crystal; space group; functional; magnetization M [μ_B/atom]; measured
monoclinic PuIn2Cs3Br9; No. 12; r²SCAN+rVV10; 0.00; -
K3Sr(BO3)2; P-3m1; r2SCAN; 0.08; -
tetragonal Mn5Ge3; No. 140; r2SCAN; 0.00; MnGe0.6 (alloy, P63/mcm): saturation moment per atom = 1.762 μB (2 K, magnetization isotherm)
NaMgUCl6; P-31c; r²SCAN+U; 0.33; -
TaNi6Zn; P4/mmm; r2SCAN; 0.07; -
tetragonal RhFe3; No. 123; r2SCAN; 2.41; Fe0.75Rh0.25 (alloy): saturation moment per atom = 2.39 μB (0 K)
orthorhombic InPd5Sr12; No. 71; r2SCAN; 0.07; -
monoclinic KFeCO7P; No. 4; r²SCAN+U; 0.00; -
trigonal NiGeSbO6; No. 163; r²SCAN+U; 0.00; -
tetragonal NaPuMoO8Se; No. 82; r²SCAN+U; 0.42; -
orthorhombic PtCo3; No. 47; r2SCAN; 1.56; -
monoclinic FeLiSiO4; No. 7; r²SCAN+U; 0.00; -
orthorhombic V2Ag2O7; No. 43; r2SCAN; 0.00; -
Rb4As3; Cmcm; r²SCAN+rVV10; 0.00; -
triclinic MoTlHCl6; No. 1; r²SCAN+U+rVV10; 0.00; -
Heusler FeRu2Si; -; r2SCAN; 1.02; -
FeNiZn2; P4/mmm; r2SCAN; 0.63; -
Ba5Ir2O9; P321; r2SCAN; 0.00; -
orthorhombic CrMo2V3; No. 65; r2SCAN; 0.00; -
orthorhombic Np2HgCl7; No. 65; r²SCAN+rVV10; 0.00; -
K2TeF7; C2/c; r2SCAN; 0.00; -
cubic CrLi6H8; No. 225; r2SCAN; 0.27; -
Sc6SnS3; P21/m; r2SCAN; 0.00; -
Ti11Co4In9; Cmmm; r2SCAN; 0.00; -